| Crystal | Space group | System | Theory | Result | measured |
|---|---|---|---|---|---|
| C7H7IN2S | P-1 | at 2 GPa | SCAN+rVV10 | theoretical min. direct gap 3.285 eV | - |
| monoclinic Ag1 Cd1 In1 Mg1 S4 | Cm | +5.4% shear deformation between [001] and [010] | HSE06 | theoretical min. direct gap 1.544 eV; 50th-percentile optical transition energy 7.001 eV | - |
| triclinic As1 Cd1 Ge2 Hg1 P3 | P1 | - | r2SCAN+rVV10 | theoretical min. direct gap 0.513 eV | - |
| monoclinic C₈H₄N₂O₂ | P2₁/c | - | evGW0@PBEsol | theoretical min. direct gap 5.841 eV | - |
| tetragonal ordered W₀.₇₅Mo₀.₂₅O₃ | I4mm | P = 9 GPa | r2SCAN | theoretical min. direct gap 0.731 eV | - |
| Ba2OTe | P4/nmm | -2% biaxial strain in the (001) plane | SCAN0 | theoretical min. direct gap 3.498 eV; 50th-percentile optical transition energy 7.478 eV | unstrained Ba2OTe (P4/nmm): optical gap 3.0 eV (approximate value) |
| trigonal S8 Sn3 Ti1 | P3m1 | -2% uniaxial deformation along [11̄00] | PBE0-1/3 | theoretical min. direct gap 2.667 eV | - |
| monoclinic Au1 Cd2 In1 Se4 | Cm | - | HSE06 | theoretical min. direct gap 0.340 eV | - |
| Y2Si2O7 | P21/m | -2% biaxial strain in the (001) plane | WC | theoretical min. direct gap 5.441 eV | - |
| Se | C2221 | -3% uniaxial strain along [010], other dimensions held | QSGW | theoretical min. direct gap 2.209 eV | unstrained Se (P3221): smallest direct gap 1.95 eV (at an unstated temperature) |
| monoclinic Al2 As4 Ca2 Sr1 | C2/m | +6.75% shear deformation between [001] and [010] | HSE06 | theoretical min. direct gap 0.647 eV | - |
| trigonal Cl1 Cs1 Ge1 O6 | P312 | +0.8% uniaxial deformation along [112̄0] | r2SCAN+D3(BJ) | theoretical min. direct gap 2.906 eV | - |
| hexagonal Cs1 S2 Sc1 | P6₃/mmc | P = 0.5 GPa | r2SCAN | theoretical min. direct gap 2.924 eV | - |
| monoclinic As1 P1 Sb2 Si2 Zn2 | C2 | +1.5% biaxial strain parallel to (001) | r2SCANh | theoretical min. direct gap 1.064 eV | - |
| monoclinic C₂₀H₁₂F₂N₄O₄ | C2/c | +1.5% biaxial strain parallel to (100) | r2SCAN+D3(BJ) | theoretical min. direct gap 1.674 eV | - |
| tetragonal Lu2 Mo1 O6 | I4̄2m | - | mTASK | theoretical min. direct gap 4.719 eV | - |